compound & space group & system & functional & remark & result & expt. \\
\hline
Ag3Sn & P-6m2 & - & r2SCAN meta-GGA & - & density of states within about 0.2 eV of the Fermi level 0.261 states/eV per atom; mean Fermi velocity 12.95 10⁵ m/s & - \\
D022 Al₃Nb & - & - & LAK & - & volume 16.1 Å³/atom & - \\
Ru₂CaSrO₆ & No. 121 & -1.6% (001) biaxial strain & r2SCAN meta-GGA & - & spin polarisation near the Fermi level -93.76 %; largest spin moment on one atom 1.427 μB; energy relative to the unstrained cell 6.740 meV/atom; mean in-plane stress, positive in tension -5.447 GPa & - \\
Si2GeC & Cm & -1% uniaxial strain along [010] & DFT (PBEsol) & - & density of states within about 0.2 eV of the Fermi level 0.145 states/eV per atom; energy relative to the unstrained cell 0.523 meV/atom; uniaxial stress, positive in tension -0.945 GPa & - \\
Ge₆SiO₈ & No. 186 & - & HSE06@PBE & - & theoretical smallest direct gap 3.615 eV & - \\
3C-GeC & - & - & GLLB-SC & - & electron effective mass 0.33 m_e & - \\
AgNa3O2 & R-3m & - & DFT (PBEsol) & - & electron effective mass 0.76 m_e & - \\
K2TaSbO6 & Fm-3m & - & MACE-MPA-0 (machine-learned potential) & - & lowest optical phonon at the zone centre (negative if imaginary) 144.1 cm⁻¹ & - \\
MoS₂ & - & freestanding sheet, +1.2% equibiaxial in-plane strain & DFT (PBEsol) & - & ionization potential 5.92 eV & - \\
1T-PdTe₂ & - & - & DFT (PBE) & - & density of states within about 0.2 eV of the Fermi level 0.487 states/eV per atom; mean Fermi velocity 6.382 10⁵ m/s & - \\
Al4P3As & Amm2 & -2.4% biaxial strain in the (001) plane & GFN1-xTB (tight binding) & - & energy relative to the unstrained cell 8.010 meV/atom; mean in-plane stress, positive in tension -2.573 GPa & - \\
Ti₂AlCuO₆ & No. 146 & biaxially strained by -2.25% in the (0001) plane, cell otherwise fixed & r2SCAN meta-GGA & - & lowest optical phonon at the zone centre (negative if imaginary) 108.7 cm⁻¹ & - \\
γ-CuCl & - & - & DFT-LDA & - & bulk modulus 81 GPa & bulk modulus 38.1 GPa (powder, high-pressure neutron diffraction) \\
FeCoNi2 & R-3m & - & DFT (PBEsol) & - & density of states within about 0.2 eV of the Fermi level 1.008 states/eV per atom; mean Fermi velocity 3.157 10⁵ m/s; spin polarisation near the Fermi level -65.02 %; largest spin moment on one atom 2.459 μB & - \\
CaC2 & P-1 & started as P-1 (form 1) & PET-OMat-S (machine-learned potential) & - & energy relative to the I4/mmm structure -2.12 meV/atom & - \\
BiFe₂Cl & - & freestanding sheet & HSE06 hybrid DFT & - & largest spin moment on one atom 3.058 μB & - \\
HfWO4 & C2/m & - & MACE-MPA-0 (machine-learned potential) & doubtful: it relaxed to a cell whose proportions differ from the given one's by over 8% & bulk modulus 143 GPa & - \\
Rb₂Cs₃Br₂I₃ & No. 139 & - & DFT (PBE) & - & bulk modulus 15 GPa & - \\
Sn₂ZrHfSe₈ & - & freestanding sheet, -2.4% uniaxial strain along the shortest lattice vector & DFT (PBEsol) & - & uniaxial stress, positive in tension -0.625 N/m & - \\
rhombohedral GaLaO₃ & - & - & SevenNet-l3i5 (machine-learned potential) & - & formation energy -2.68 eV/atom & - \\
Zr₅HfN₆ & No. 10 & +1.2% (001) biaxial strain & DFT (PBEsol) & - & lattice constant a 5.633 Å; lattice constant b 3.250 Å; lattice constant c 7.796 Å; density 8.360 g/cm³; mean distance to the nearest neighbour 2.267 Å; shortest distance from Zr to its first shell of neighbours 2.272 Å & - \\
CdHgSSe & P3m1 & - & DFT (PBE) & doubtful & elastic constant C44 12.35 GPa; Poisson's ratio (Hill average) 0.364; longitudinal speed of sound in a polycrystal 3.266 km/s; transverse speed of sound in a polycrystal 1.511 km/s; elastic Debye temperature 166.1 K & - \\
NiPt₂CoSi₄ & No. 6 & under 6 GPa & MS2 & - & theoretical band gap 0.00 eV & - \\
Ga₃InTe₂Se₂ & No. 156 & - & PBE+D4 & - & volume 28.2 Å³/atom & - \\
NiMn₃N & No. 123 & uniaxial [110] strain of +1% & rev-vdW-DF2 & - & magnetic moment 0.92 μB/atom & - \\
GaAl2PAs2 & I-4m2 & at 2 GPa & PET-OMAD-S (machine-learned potential) & - & volume 21.4 Å³/atom & - \\
NiPd₂Co & No. 123 & biaxially strained by +3% in the (110) plane, cell otherwise fixed & DFT-LDA & - & magnetic moment 0.84 μB/atom & - \\
Te & No. 152 & - & r2SCAN meta-GGA & - & lowest optical phonon at the zone centre (negative if imaginary) 83.87 cm⁻¹ & - \\
PbOs & No. 198 & - & DFT-LDA & - & bulk modulus 167 GPa & - \\
In₂Ag₂GeS₆ & No. 9 & - & HSEsol & - & theoretical band gap 1.85 eV & band gap 1.96 eV (monoclinic) \\
Ba2CaSn3O9 & Cmmm & - & r2SCAN meta-GGA & - & electron effective mass 0.22 m_e & - \\
GaTe & - & freestanding sheet & HSE03 & - & theoretical band gap 1.92 eV & - \\